{"compound": "BaO6PbSn2", "space_group": "P4/mmm, no. 123", "system": "+1.6% uniaxial strain along [110]", "method": "r2SCAN+rVV10", "energy relative to the unstrained cell [meV/atom]": 2.574, "uniaxial stress, positive in tension [GPa]": 3.951}
{"compound": "CaGeHNi", "space_group": "P4/nmm, no. 129", "system": "+1% biaxial strain in the (100) plane", "method": "LDA", "density of states within about 0.2 eV of the Fermi level [states/eV per atom]": 0.355}
{"compound": "2H-LiNbS2", "space_group": "P6_3/mmc, no. 194", "system": "at 4 GPa", "method": "MACE-MPA-0 (machine-learned potential)", "volume [Å³ per atom]": 15.3, "measured": "LiNbS2 (P63/mmc) at ambient pressure: volume 15.49 Å³/atom (diffraction)"}
{"compound": "AsBiSe2", "space_group": "P3m1, no. 156", "method": "PBE+D3(BJ)", "lattice constant a [Å]": 4.000, "lattice constant c [Å]": 22.06, "density [g/cm³]": 7.200, "mean distance to the nearest neighbour [Å]": 2.779}
{"compound": "InSbSe3", "space_group": "R3m", "method": "LDA", "volume [Å³ per atom]": 24.8}
{"compound": "BaCr2O7Sb2", "space_group": "C2, no. 5", "method": "PBE+U", "formation energy [eV per atom]": -2.08}
{"compound": "CdPb5Te6", "space_group": "C2/m, no. 12", "method": "PET-MAD-S 1.6 (machine-learned potential)", "remark": "without LO-TO splitting", "highest zone-center phonon frequency [cm⁻¹]": 111}
{"compound": "TiP-type hafnium phosphide", "space_group": "P6_3/mmc, no. 194", "method": "PBE", "remark": "doubtful: it includes the strain energy of another functional's geometry", "formation energy [eV per atom]": -1.31}